DFT results

1. Cs2PdH2 (I4/mmm), Rb substituting for Cs, 1 in 10: SCAN+rVV10 (remark: doubtful: it includes the strain energy of another functional's geometry) substitution energy 0.09 eV
2. Ba3SrRhAu (Pmm2): PET-OMat-S (machine-learned potential) (remark: doubtful: the cell and its end members may not have kept one structure) energy of mixing from Sr4RhAu and Ba4RhAu in the P4/mmm structure -0.900 meV/atom
3. BaCu2Sb2Se6 (P-1), neutral Se vacancy (next to 1 Cu and 2 Sb), 33-atom cell: SCAN0 calculated widest gap near the Fermi level 2.067 eV, calculated gap between filled and empty levels 2.067 eV
4. C15 Pt2Eu: DFT-r2SCAN magnetic moment 2.33 μB/atom [measured: net moment 2.33 μB/atom (by magnetisation measurements, on a single crystal)]
5. monoclinic TiZr2Co2Ge4 (Cm, monoclinic): PET-OMat-S (machine-learned potential) bulk modulus 137 GPa
6. tetragonal Sn3FeCa (I4mm, tetragonal): DFT-PBEsol lowest optical phonon at the zone centre (negative if imaginary) 57.70 cm⁻¹
7. filled beta-Mn-type Ni2Mo3N: DFT (LDA) (remark: doubtful: the average over energy may be far from the value at the Fermi level itself, and can even change the other way) density of states within about 0.4 eV of the Fermi level 0.646 states/eV per atom
8. Heusler AlCu2Ti, substitutional calcium impurity at the titanium site (Ca_Ti), 1 out of 8: DFT-HSE06 density of states within about 0.4 eV of the Fermi level 0.266 states/eV per atom
9. Fe2RhAu (P4/mmm): HSE12 (remark: doubtful: it relaxed to a cell whose proportions differ from the given one's by over 8%) density of states within about 0.4 eV of the Fermi level 0.257 states/eV per atom, spin polarisation near the Fermi level -34.87 %, largest spin moment on one atom 3.501 μB
10. tetragonal AgRhMg5 (P4/mmm, tetragonal): PBEsol+DMFT largest lasting moment of a d shell in the paramagnet 0.024 μB, largest instantaneous moment of a d shell 0.851 μB
11. orthorhombic Ga5Co2Ba (Immm, orthorhombic), (100) slab, film thickness 6.1 Å: DFT-PBEsol surface energy 1.16 J/m2
12. tetragonal BiGa4Au3Sr2 (P-4m2, tetragonal), neutral gallium vacancy (V_Ga) (site 2 of 3), 30-atom supercell: DFT-HSE06 density of states within about 0.4 eV of the Fermi level 0.359 states/eV per atom